Experiment gives GaN (P63mc) a bulk modulus of 193 GPa (hexagonal, Voigt average of measured single-crystal stiffnesses).
Task: estimate the DFT (PBEsol) result for wurtzite GaN (P6_3mc, #186).
Answer: bulk modulus 192 GPa

Task: estimate the PET-OMat-S+D3(BJ) (machine-learned potential) result for ordered MoS0.5SeTe0.5 (Pm, #6).
Answer: bulk modulus 57 GPa

Q: What does PET-OMAD-S (machine-learned potential) give for Sr2HgH6 (I4/mmm)?
A: The bulk modulus is 39 GPa.

When HgGa2S4 (defect chalcopyrite, I-4) is measured, the bulk modulus is 48.1 GPa (powder, high-pressure experiment).
Q: What does PET-MAD-S 1.6+D3(BJ) (machine-learned potential) give for HgGa2S4 (Aem2, #39)?
A: The bulk modulus is 44 GPa.

Task: estimate the DFT (PBEsol) result for SnGe (C2/m).
Answer: bulk modulus 64 GPa

Q: What does optB88-vdW give for IrO2 (Pa-3)?
A: The bulk modulus is 303 GPa.

Task: estimate the DFT (PBEsol) result for ordered CoSi0.25Ge0.75 (R3, #146).
Answer: bulk modulus 197 GPa

Q: What does DFT (LDA) give for ordered FeSe0.5S0.5 (Pmc2_1, #26)?
A: The bulk modulus is 176 GPa.

Task: estimate the PET-OMat-S (machine-learned potential) result for In2GaAl3N6 (Cm).
Answer: bulk modulus 159 GPa

Task: estimate the DFT (PBEsol) result for CsKS (F-43m, #216).
Answer: bulk modulus 17 GPa

Q: What does DFT (PBE) give for B2 RhAl (Pm-3m, #221)?
A: The bulk modulus is 196 GPa.

Q: What does DFT (PBEsol) give for SnSi (P21)?
A: The bulk modulus is 37 GPa.

In the lab, NiAl (Pm-3m) shows a bulk modulus of 166 GPa.
Q: What does DFT (PBE) give for B2 NiAl (Pm-3m, #221)?
A: The bulk modulus is 161 GPa.

When FeVO4 (P2/c) is measured, the bulk modulus is 174 GPa (high-pressure powder XRD).
Q: What does MACE-MPA-0 (machine-learned potential) give for FeVO4 (Cmmm)?
A: The bulk modulus is 165 GPa.

Q: What does PET-OMat-S (machine-learned potential) give for HfSnW2N4O4 (Cm, #8)?
A: The bulk modulus is 190 GPa.

Task: estimate the MACE-MPA-0 (machine-learned potential) result for BeMg2O3 (Imm2, #44).
Answer: bulk modulus 136 GPa

Task: estimate the PET-OMat-S (machine-learned potential) result for ErVO3 (Pm-3m).
Answer: bulk modulus 180 GPa

Q: What does SevenNet-l3i5 (machine-learned potential) give for Ba2ScTaO6 (P4/mmm, #123)?
A: The bulk modulus is 141 GPa.

Q: What does PET-OMat-S (machine-learned potential) give for NiCu4Zn5 (P4/mmm)?
A: The bulk modulus is 117 GPa.

Q: What does MACE-MPA-0 (machine-learned potential) give for Sr2TiGeO6 (Fm-3m)?
A: The bulk modulus is 168 GPa.

As measured, ZnO (P63mc) has a bulk modulus of 139 GPa (wurtzite).
Task: estimate the DFT (PBEsol) result for wurtzite ZnO.
Answer: bulk modulus 145 GPa

Q: What does MACE-MPA-0 (machine-learned potential) give for ordered PtPdGe0.5Si1.5 (Pm, #6)?
A: The bulk modulus is 156 GPa.

Task: estimate the PET-OMat-S (machine-learned potential) result for V4CN3 (Pm-3m, #221) (under an applied pressure of 7.5 GPa).
Answer: bulk modulus 339 GPa

Q: What does DFT (PBEsol) give for MgGeN2 (I-42d, #122)?
A: The bulk modulus is 157 GPa.